Calculated properties

Calculations on CoCO3 (R-3c) with GGA-PBE yield a lattice parameter a of 4.686 angstrom, a cell length c of 15.06 angstrom, a calculated density of 4.138 g/cc, an average nearest-neighbor distance of 1.461 angstrom, a shortest bond length from C to its first coordination sphere of 1.296 angstrom and a maximum distance from C to its first-shell neighbors of 1.296 angstrom. Experiment gives it a = 4.658, c = 14.958 Å (calcite type (cobalticalcite), 299 K, X-ray diffraction) and a density of 4.13 g/cm³ (given as relative density).
With GGA-PBE, we obtain for Ca2CdZnS4 (P4/mmm) (remark: doubtful) a density of states N(E) averaged over approximately E_F ± 0.2 eV of 0.054 states/eV per atom.
With GGA-PBEsol, we obtain for wurtzite AlSb (P63mc) (-4.5% biaxial strain in the (0001) plane, other dimensions held) an average nearest-neighbor distance of 2.584 angstrom, a shortest bond length from Sb to its first coordination sphere of 2.584 angstrom and a maximum distance from Sb to its first-shell neighbors of 2.617 angstrom.
Calculations on Cs2RbAsBr6 (Fm-3m) (+0.5% biaxial strain in the (001) plane) with PET-OMat-S (machine-learned potential) yield an energy relative to the unstrained structure of 0.215 meV per atom and an average in-plane stress (tensile positive) of 0.160 GPa.
Calculations on Sc2Ge2Te5 (P-3m1) with rVV10 yield an average electron effective mass of 0.49 m0.
With revPBE, we obtain for Ba2Mn3As2O2 (I-4m2) (-3% uniaxial strain along [110]) a density of states N(E) averaged over approximately E_F ± 0.2 eV of 0.360 states/eV per atom and a largest atomic spin magnetic moment of 3.764 μ_B.
Calculations on Ta5TiC6 (C2/m) (+2.4% biaxial strain in the (001) plane) with GGA-PBEsol yield a density of states N(E) averaged over approximately E_F ± 0.4 eV of 0.314 states/eV per atom, an energy relative to the unstrained structure of 24.20 meV per atom and an average in-plane stress (tensile positive) of 14.48 GPa.
With GGA-PBE, we obtain for polarite (BiPd) (+1% biaxial strain in the (001) plane, other dimensions held) (remark: doubtful) an energy relative to the unstrained structure of 2.463 meV per atom.
With HSE06@PBE, we obtain for SnGe2SiO8 (Cmm2) (-1% biaxial strain in the (001) plane) a calculated band gap of 3.32 eV.
With PET-OMAD-S (machine-learned potential), we obtain for Mo2GaC MAX phase (P63/mmc) (+2.4% biaxial strain in the (0001) plane) a V/N of 13.3 Å^3/atom.
With PET-OMAD-S (machine-learned potential), we obtain for CdMgSSe (P3m1) a V/N of 25.4 Å^3/atom.
Calculations on BiMn2SbO6 (R3) (+2.25% biaxial strain in the (0001) plane, other dimensions held) with PBE+U yield a net spin moment of 0.80 μB per atom.
With LDA, we obtain for NbW3S6Se2 (P3m1) a density of states N(E) averaged over approximately E_F ± 0.4 eV of 0.193 states/eV per atom.
With revTPSS, we obtain for IrPd2NiSi4 (Pm) (remark: doubtful: it includes the strain energy of another functional's geometry) a ΔE_f of -0.63 eV per atom.
With PET-OMat-S (machine-learned potential), we obtain for WCrB8 (C2/m) (+2.4% biaxial strain in the (010) plane, other dimensions held) an energy relative to the unstrained structure of 21.65 meV per atom and an average in-plane stress (tensile positive) of 16.94 GPa.
With GGA-PBEsol, we obtain for PtPdNi2 (Cm) (spins ferromagnetic) a ΔE_f of -0.02 eV per atom.
With GGA-PBEsol, we obtain for BaAg2Se2 (I4/mmm) a Hill shear modulus of 22.26 GPa, a Young's modulus E in the Hill approximation of 59.13 GPa, a c11 of 96.45 GPa, a c12 of 33.94 GPa and a c13 of 41.18 GPa.
With r²SCAN, we obtain for Co3Ag (P-6m2) (on the lattice of Co3Pd) a density of states N(E) averaged over approximately E_F ± 0.2 eV of 0.759 states/eV per atom, a mean carrier speed at the Fermi energy of 3.366 10⁵ m/s, a spin polarization around the Fermi energy of -66.49 % and a largest atomic spin magnetic moment of 1.907 μ_B.
With GLLB-SC, we obtain for 3R-MoS2 (R3m) an orientationally averaged effective hole mass (harmonic average) of 0.781 m0. In experiments on MoS2 (2H, P63/mmc), the hole mass is 0.8 m_e (in the basal plane, 20 K, ARPES).
With SevenNet-0 (machine-learned potential), we obtain for a 2D form of WTe2 (+1.6% biaxial strain in its plane) an energy relative to the unstrained structure of 3.593 meV per atom and a mean in-plane stress (σ_xx + σ_yy)/2 (negative in compression) of 0.932 N/m.
Calculations on CdSn3O4 (P3m1) with AM05 yield an average electron effective mass of 0.44 m0.
Calculations on α-CsCl (+1% biaxial strain in the (111) plane) with SevenNet-0 (machine-learned potential) yield a V/N of 37.6 Å^3/atom. In the lab, unstrained CsCl (Pm-3m) shows a volume of 34.84 Å³/atom (diffraction).
With r²SCAN, we obtain for Cd2TiSnO6 (R3) (-1% biaxial strain in the (0001) plane) an orientationally averaged effective hole mass (harmonic average) of 1.268 m0, an energy relative to the unstrained structure of 2.594 meV per atom and an average in-plane stress (tensile positive) of -3.207 GPa.
With GGA-PBEsol, we obtain for ZrTi2VSi4 (Pmm2) (at 16 GPa) a maximum distance from Zr to its first-shell neighbors of 2.775 angstrom and a volumetric strain of -11.30 %.
With GGA-PBE, we obtain for Hf2TiN3 (Immm) (-0.8% biaxial strain in the (001) plane) a V/N of 11.0 Å^3/atom.
With PBE+D3(BJ), we obtain for VSe2 (P-3m1) (+1.5% biaxial strain in the (0001) plane) an out-of-plane strain normal to (0001) of -1.311 %.
Calculations on orthorhombic ZnSiN2 (Pna21) (-2% uniaxial strain along [001]) with PBE+D3 yield a V/N of 10.3 Å^3/atom.
With GGA-PBE, we obtain for Cs2AgCrCl6 (P-3m1) (+2% uniaxial strain along [11-20]) a lattice parameter a of 7.379 angstrom, a cell length c of 6.638 angstrom, a calculated density of 3.344 g/cc, an average nearest-neighbor distance of 2.678 angstrom, a shortest bond length from Cl to its first coordination sphere of 2.383 angstrom and a maximum distance from Cl to its first-shell neighbors of 2.387 angstrom.
With GGA-PBEsol, we obtain for BaCl2 (P-62m) (-1% uniaxial strain along [0001]) (remark: without LO-TO splitting) a highest phonon wavenumber at q = 0 (without LO–TO splitting) of 221 cm^-1.
Calculations on ZrNF (F-43m) (-1% uniaxial strain along [001]) with GLLB-SC yield a calculated band gap of 5.84 eV.
Calculations on PbFCl-type LaOI (P4/nmm) with r²SCAN yield a V/N of 27.6 Å^3/atom. In experiments on it, the volume is 26.12 Å³/atom (diffraction).
With r²SCAN+rVV10, we obtain for GaBN2 (Aem2) a V/N of 10.6 Å^3/atom.